{"compound": "tetragonal Ba3CrS5", "space_group": "I4/mcm", "method": "DFT-PBE", "atomic volume [Å3/atom]": 27.4}
{"compound": "LuBiCl6", "space_group": "Amm2", "method": "r2SCAN+rVV10", "computed electronic band gap [eV]": 3.50}
{"compound": "hexagonal F5Rb3V", "space_group": "P63/mcm", "method": "r2SCAN+U", "ρ_calc [g/cm3]": 4.16, "decomposition energy ΔEd (compound minus competing phases) [meV per atom]": 116}
{"compound": "Ag2ReICl5", "space_group": "Imma", "method": "r2SCAN+rVV10", "ρ_calc [g/cm3]": 4.81, "decomposition energy ΔEd (compound minus competing phases) [meV per atom]": 73, "atomization energy per atom [eV per atom]": 3.14}
{"compound": "monoclinic PbS3Sn", "space_group": "C2/m", "method": "r2SCAN+rVV10", "magnetic moment [Bohr magnetons per atom]": 0.00}
{"compound": "rhombohedral F2LiNa", "space_group": "R-3m", "method": "DFT-r2SCAN", "magnetic moment [Bohr magnetons per atom]": 0.00}
{"compound": "monoclinic K2N2O8Ti5", "space_group": "C2/m", "method": "DFT-r2SCAN", "atomic volume [Å3/atom]": 12.4}
{"compound": "LaMnGeH", "space_group": "P4/nmm", "method": "DFT-r2SCAN", "atomic volume [Å3/atom]": 17.7}
{"compound": "U3N4S", "space_group": "R-3m", "method": "DFT-r2SCAN", "maximum local moment m_max [μB]": 1.19, "saturation magnetization [T]": 0.38, "abs((N_↑ − N_↓)/(N_↑ + N_↓)) at EF [%]": 100, "E(lowest non-FM order) − E(FM) [meV per magnetic atom]": 6}
{"compound": "orthorhombic B2Ir2Y", "space_group": "Fddd", "method": "DFT-PBE", "ρ_calc [g/cm3]": 11.16, "decomposition energy ΔEd (compound minus competing phases) [meV per atom]": -55, "atomization energy per atom [eV per atom]": 7.02, "density of states at the Fermi energy [per eV per atom]": 0.48}
{"compound": "c-Hf3N4", "method": "DFT-r2SCAN", "ρ_calc [g/cm3]": 13.02, "decomposition energy ΔEd (compound minus competing phases) [meV per atom]": 87, "atomization energy per atom [eV per atom]": 7.25, "lab value": "density 13.06 g/cm³ (cubic (c-Hf3N4))"}
{"compound": "NiAs-type CoSe", "space_group": "P63/mmc", "method": "DFT-r2SCAN", "atomic volume [Å3/atom]": 15.7, "lab value": "volume 15.12 Å³/atom (diffraction)"}
{"compound": "orthorhombic AsNbNi", "space_group": "Pnma", "method": "DFT-PBE", "atomic volume [Å3/atom]": 14.4}
{"compound": "hexagonal Ga2Yb", "space_group": "P63/mmc", "method": "DFT-r2SCAN", "shear modulus [GPa]": 50.6, "Young's modulus E [GPa]": 120}
{"compound": "tetragonal AuF6NiRb2", "space_group": "P4/mmm", "method": "r2SCAN+U", "maximum local moment m_max [μB]": 1.72, "saturation magnetization [T]": 0.00, "E(lowest non-FM order) − E(FM) [meV per magnetic atom]": -66}
{"compound": "Sr2CuAlO4", "space_group": "P4/mmm", "method": "DFT-r2SCAN", "magnetic moment [Bohr magnetons per atom]": 0.00}
{"compound": "rhombohedral F3LiV", "space_group": "R32", "method": "r2SCAN+rVV10, Reuss's bound at 300 K", "Reuss bulk modulus KR at 300 K (r2SCAN) [GPa]": 68}
{"compound": "tetragonal Cr2MgO7", "space_group": "I41", "method": "DFT-PBE", "computed smallest valence-to-conduction band separation at the same k-point [eV]": 2.68}
{"compound": "rhombohedral P4Y3Yb2", "space_group": "R-3m", "method": "DFT-r2SCAN", "ρ_calc [g/cm3]": 5.41, "decomposition energy ΔEd (compound minus competing phases) [meV per atom]": 44, "atomization energy per atom [eV per atom]": 4.93, "density of states at the Fermi energy [per eV per atom]": 0.86}
{"compound": "tetragonal Al5LaPtTi2", "space_group": "P4mm", "method": "DFT-r2SCAN", "magnetic moment [Bohr magnetons per atom]": 0.03}
{"compound": "orthorhombic CaLiN", "space_group": "Pnma", "method": "DFT-r2SCAN", "ρ_calc [g/cm3]": 2.39, "decomposition energy ΔEd (compound minus competing phases) [meV per atom]": -37, "atomization energy per atom [eV per atom]": 3.59}
{"compound": "Ra4SrUO8", "space_group": "C2/m", "method": "DFT-r2SCAN", "E_form [eV per atom]": -3.05}
{"compound": "NaAlH4", "space_group": "P3121", "method": "DFT-PBE", "atomic volume [Å3/atom]": 18.2, "lab value": "NaAlH4 (I41/a): volume 11.92 Å³/atom (diffraction)"}
{"compound": "tetragonal F7IPb", "space_group": "P-421m", "method": "DFT-PBE", "ρ_calc [g/cm3]": 4.40, "decomposition energy ΔEd (compound minus competing phases) [meV per atom]": 48, "atomization energy per atom [eV per atom]": 3.17}